Crystal, Space group, Case, Functional, Remark, Result, observed
triclinic Ca2SnGeCl8, "P-1, No. 2", -, rVV10, -, formation energy from the elements -1.86 eV per atom, -
tetragonal Zn-Sc-Sn compound Zn2ScSn, "P4/mmm, No. 123", -, r²SCAN, -, product of resistivity and electron mean free path in the ab plane 14.44 10⁻¹⁶ Ω m²; ρλ along the c-axis 15.04 10⁻¹⁶ Ω m², -
orthorhombic barium trisulfide, "Aea2, No. 41", "uniaxial ε_[010] = +2.4%, ε_⊥ = 0", r²SCAN, -, ε(0) 9.4, -
hexagonal Ag-Sn compound Ag5Sn, "P-62m, No. 189", -1% (0001) biaxial strain, PET-OMat-S (machine-learned potential), -, atomic volume 18.7 Å³ per atom, -
orthorhombic ruthenium diboride, "Pmmn, No. 59", -, r²SCAN, -, lattice parameter a 2.867 Å; b 4.643 Å; c 4.039 Å; density 7.578 g/cm3; mean nearest-neighbour distance 1.933 Å, "a = 2.865, b = 4.645, c = 4.045 Å (diffraction, on the paper's own axes), density = 7.567 g/cm³ (X-ray)"
tetragonal Mg-Cu-In compound Mg3Cu2In, "P4/mmm, No. 123", fixed Mg3Au2In cell, HSE, -, computed E_gap 0.00 eV, -
rhombohedral cesium bismuth indium bromide (CsBiIn2Br6), "R3, No. 146", -, HSE, -, density 4.010 g/cm3; mean nearest-neighbour distance 3.026 Å; lattice parameter a 8.303 Å; c 21.87 Å; average distance from the Bi site to its 6 nearest neighbors 2.884 Å, -
tetragonal V-Re compound VRe2, "I4/mmm, No. 139", -, HSE, -, lowest Γ-point phonon frequency excluding acoustic modes (imaginary reported as negative) 155.2 cm-1, -
orthorhombic vanadium platinum boride (V3PtB4), "Pmmm, No. 47", -, vdW-DF-cx, -, electronic density of states near the Fermi level (within about 0.2 eV) 0.822 states/eV per atom, -
orthorhombic AuS2Br, "C2221, No. 20", -, r2SCAN+D4, -, computed minimum direct energy gap 1.143 eV, -
monoclinic Zr3S3SeTe2, "Cm, No. 8", -3% (001) biaxial strain, r2SCAN+D3(BJ), without LO-TO splitting, ω_max(Γ) 353 cm-1, -
trigonal gallium aluminum antimonide (GaAl2Sb3), "P3m1, No. 156", at a pressure of 2 GPa, r²SCAN, -, lattice parameter a 4.314 Å; c 10.56 Å; density 4.771 g/cm3; mean nearest-neighbour distance 2.638 Å; minimum first-shell coordination distance d_min of Al 2.641 Å; maximum first-shell bond length around aluminum 2.650 Å, -